Calculated properties

vdW-DF3-opt2 gives C14 Laves phase Fe₂Ta an average volume per atom of 12.5 Å^3/atom. r2SCAN, Reuss's bound at 300 K gives zinc-blende BP [F-43m] a bulk elastic modulus of 165 GPa. In experiments on BP (F-43m), the bulk modulus is 173 GPa. r2SCAN0 gives zircon-type VTbO₄ (remark: 4f levels left out) a computed smallest valence-to-conduction band separation at the same k-point of 5.69 eV. LAK gives CeTe₃ [Cmcm, No. 63] (remark: in its own antiferromagnetic order) a magnetic moment per atom of 0.00 μB per atom. revPBE+D3 predicts that Eu₃S₄ [I4̄3d, No. 220] has a spin moment per Eu atom of 6.42 Bohr magnetons. HSEsol predicts that rock salt NaBr [Fm3̄m, No. 225] has an ion-clamped dielectric constant of 2.76. Measurements on it find an electronic permittivity of 2.6. RPBE predicts that rock salt BaSe has a computed band gap of 2.21 eV. In experiments on it, the band gap is 3.7 eV. revPBE+D3 predicts that pyrite-type MnSe₂ (remark: D3 may have made this false) has a formation enthalpy of -0.55 eV per atom. In experiments on MnSe2 (Pa-3), the formation enthalpy is -180.5 kJ/mol (single crystal, 298.15 K, recalculated from 630-760 K with estimated heat capacity, emf). r²SCAN predicts that CsCl-type TlBr [Pm3̄m, No. 221] has a Γ-point TO mode frequency of 33.4 cm^-1. Measurements on TlBr (Pm-3m) find a zone-centre TO phonon of 43 cm⁻¹ (infrared reflectivity oscillator fit). LAK predicts that L12 Cu₃Pd [Pm3̄m, No. 221] has a formation enthalpy of -0.09 eV per atom. BLYP gives bcc V a bulk elastic modulus of 170 GPa. Experimentally, it has a bulk modulus of 154 GPa (single crystal, 298 K, from single-crystal elastic constants). revPBE+D3 gives rock-salt PbTe [Fm-3m] a highest Γ-point phonon frequency including LO-TO splitting of 118 cm^-1 and a νLO(Γ) of 118 cm^-1. Experimentally, it has a zone-centre LO phonon of 110 cm⁻¹. PBEsol predicts that MgEu₉B₂₀O₄₁S₂ [P6₃/m, No. 176] has a spin moment per Eu atom of 6.32 Bohr magnetons. vdW-DF-cx gives NiCeC₂ [Amm2, No. 38] a bulk elastic modulus of 167 GPa. r2SCAN+U gives Ca2CuO3 [Immm] an elastic stiffness constant C33 of 275 GPa, an elastic stiffness constant C44 of 114 GPa and an elastic stiffness constant C66 of 42.3 GPa. r2SCAN0 gives CsCl-type AuTm an average volume per atom of 21.8 Å^3/atom. In the lab, it shows a volume of 21.73 Å³/atom (diffraction). an optimally tuned hybrid with spin-orbit coupling predicts that V₂ZnBa₂O₈ [P2₁/c, No. 14] (at the r2SCAN geometry) has a computed smallest valence-to-conduction band separation at the same k-point of 5.97 eV. r2SCAN0 predicts that CrB-type NiZr has an a of 3.197 Å, a unit cell dimension b of 10.074 Å and a lattice constant c of 4.053 Å. Experiment gives it a = 3.262, b = 9.972, c = 4.103 Å (orthorhombic Cmcm, 300 K, powder XRD, on the paper's own axes). revPBE+D3 predicts that Al₃Na₅F₁₄ [P4/mnc, No. 128] has a computed smallest valence-to-conduction band separation at the same k-point of 6.91 eV. r2SCAN0 predicts that AlB2-type MnB₂ [P6/mmm, No. 191] has a spin moment per Mn atom of 3.75 Bohr magnetons. In experiments on it, the ordered moment is 2.6 μB (powder, for Mn, neutron diffraction). r2SCAN+D3 predicts that orthorhombic VCuLiO₄ has a computed smallest valence-to-conduction band separation at the same k-point of 1.00 eV. In experiments on it, the optical gap is 2.15 eV (single crystal, along b, ellipsometry on cooling). HSEsol gives marcasite-type FeSe₂ [Pnnm, No. 58] an a of 4.700 Å, a unit cell dimension b of 5.703 Å and a lattice constant c of 3.559 Å. As measured, it has a = 4.804, b = 5.784, c = 3.586 Å (diffraction, on the paper's own axes). B3LYP predicts that B₄C [Cm, No. 8] (at the r2SCAN geometry) has a computed smallest valence-to-conduction band separation at the same k-point of 4.73 eV. Experiment gives B4C (rhombohedral, R-3m) a band gap of 2.1 eV (298 K, listed as direct). CAM-B3LYP predicts that gamma-CuI [F4̄3m, No. 216] (lattice parameters and atomic positions from r2SCAN+rVV10) has a computed band gap of 5.46 eV. As measured, it has a band gap of 2.95 eV (298 K). r²SCAN gives ordered In₀.₅Al₀.₅P [I4̄2d, No. 122] a cohesive energy E_coh of 3.76 eV per atom. PBEsol gives brucite MgO₂H₂ a highest Γ-point phonon frequency including LO-TO splitting of 3701 cm^-1. revPBE+D3 gives orthorhombic Ni₄B₃ an a of 11.787 Å, a unit cell dimension b of 2.958 Å and a lattice constant c of 6.484 Å. Experimentally, it has a = 11.954, b = 2.982, c = 6.568 Å (diffraction, on the paper's own axes). PBE predicts that Li(H2SeO3)(HSeO3) [Pc] has a formation enthalpy of -1.05 eV per atom. Experiment gives it a formation enthalpy of -1371.7 kJ/mol (single crystal, 298.15 K, solution calorimetry). BEEF-vdW gives yttrium iron garnet (Fe₅Y₃O₁₂) a spin moment per Fe atom of 3.65 Bohr magnetons. As measured, it has an ordered moment of 3.75 μB (garnet, for Fe, octahedral (a) site, polarized neutron diffraction). r2SCAN+D4 predicts that rock salt NbC has an elastic stiffness constant C33 of 691 GPa, an elastic stiffness constant C44 of 184 GPa and an elastic stiffness constant C66 of 184 GPa. In experiments on NbC (Fm-3m), the C44 is 150 GPa (rock salt, single crystal). PBEsol gives K₂SiO₃ [P2₁/c, No. 14] an average volume per atom of 16.6 Å^3/atom. Experimentally, K2SiO3 (P21/c) has a volume of 16.80 Å³/atom (diffraction). optB88-vdW predicts that EuK₂GeSe₅ [P2₁/c, No. 14] has a spin moment per Eu atom of 6.73 Bohr magnetons.